Calculated properties

Ni2InSn (#225), +2% (001) biaxial strain
functional: vdW-DF-cx
mean atomic volume: 15 Å³/atom

GaAl2As3 (#8), Cm ordering, 39% unlike pairs
functional: DFT-PBEsol
mean atomic volume: 23 Å³/atom

Tb5NiPb3 (#193)
functional: DFT-PBE
mean atomic volume: 27 Å³/atom

Sc2TaNbO8 (#71)
functional: MACE-MPA-0 (machine-learned potential)
mean atomic volume: 12 Å³/atom

W2Mo2Se7Te (#156)
functional: SevenNet-0+D3(BJ) (machine-learned potential)
mean atomic volume: 21 Å³/atom

CdSe (Fm-3m)
functional: DFT-PBE
mean atomic volume: 24 Å³/atom
experiment: CdSe (P63mc): volume 28.05 Å³/atom (diffraction)

BaCaTi2O6 (P4/mmm)
functional: DFT-PBEsol
mean atomic volume: 12 Å³/atom

Al3N2As (#156)
functional: PET-MAD-S 1.6 (machine-learned potential)
mean atomic volume: 14 Å³/atom

SrGaAl2Si (#164), -1% uniaxial deformation along [1-100]
functional: DFT-r2SCAN
mean atomic volume: 23 Å³/atom

MgZnO2 (P3m1), P3m1 order with 50% unlike pairs
functional: DFT-PBE
mean atomic volume: 12 Å³/atom

In2Al2N3As (Pm)
functional: PET-MAD-S 1.6 (machine-learned potential)
mean atomic volume: 15 Å³/atom

AgSbOTe (#156), under 6 GPa
functional: PBE+D3(BJ)
mean atomic volume: 19 Å³/atom

L10 AgAu
functional: DFT-PBE
mean atomic volume: 18 Å³/atom

HfCr2CN2 (#164), under 2 GPa
functional: PET-MAD-S 1.6 (machine-learned potential)
mean atomic volume: 11 Å³/atom

ErNi4Ag (#216), -0.5% (001) biaxial strain
functional: DFT-r2SCAN
mean atomic volume: 14 Å³/atom

FeNbO2Se2 (#65)
functional: DFT-PBEsol
remark: not the ground state
mean atomic volume: 16 Å³/atom

CoPtNi4Cu2 (#156), under 5 GPa
functional: DFT-PBEsol
mean atomic volume: 11 Å³/atom

V2CN (#123)
functional: DFT-r2SCAN
mean atomic volume: 9 Å³/atom

SrCaTi2O6 (#123)
functional: PET-OMat-S (machine-learned potential)
mean atomic volume: 12 Å³/atom

InGaAlAs3 (#25)
functional: DFT (LDA)
mean atomic volume: 24 Å³/atom

SrSnTi2O6 (#123), under 2 GPa
functional: DFT-PBE
mean atomic volume: 12 Å³/atom

NbW3S7Se (#6), +2% (001) biaxial strain
functional: DFT (LDA)
mean atomic volume: 18 Å³/atom

PbGeSeTe (#160)
functional: DFT-PBEsol
mean atomic volume: 27 Å³/atom

WMo (#40), +1.2% (010) biaxial strain
functional: DFT-PBEsol
mean atomic volume: 16 Å³/atom

GeSiO4 (P-3m1)
functional: DFT-r2SCAN
mean atomic volume: 19 Å³/atom

Ge5SiN8 (#216), -2% (001) biaxial strain
functional: PET-OMat-S (machine-learned potential)
mean atomic volume: 10 Å³/atom

MgHgSe2 (#160), under 4.5 GPa
functional: PBE+D3(BJ)
remark: doubtful: the cell isn't fully relaxed
mean atomic volume: 26 Å³/atom

NaMg14Nb (#187), +3% (11-20) biaxial strain
functional: PET-OMAD-S (machine-learned potential)
mean atomic volume: 23 Å³/atom

Ga6PAs5 (#156), -1.2% (10-10) biaxial strain
functional: PET-OMAD-S+D3(BJ) (machine-learned potential)
mean atomic volume: 21 Å³/atom

Sr4AgCuO8 (#12), -3% (001) biaxial strain
functional: DFT-PBE
mean atomic volume: 14 Å³/atom

Li2CuO2 (C2/c)
functional: SevenNet-0 (machine-learned potential)
mean atomic volume: 11 Å³/atom
experiment: Li2CuO2 (Immm): volume 9.62 Å³/atom (diffraction)

Sr2HfNbO6 (#87), -1.5% (100) biaxial strain
functional: PET-OMat-S (machine-learned potential)
mean atomic volume: 14 Å³/atom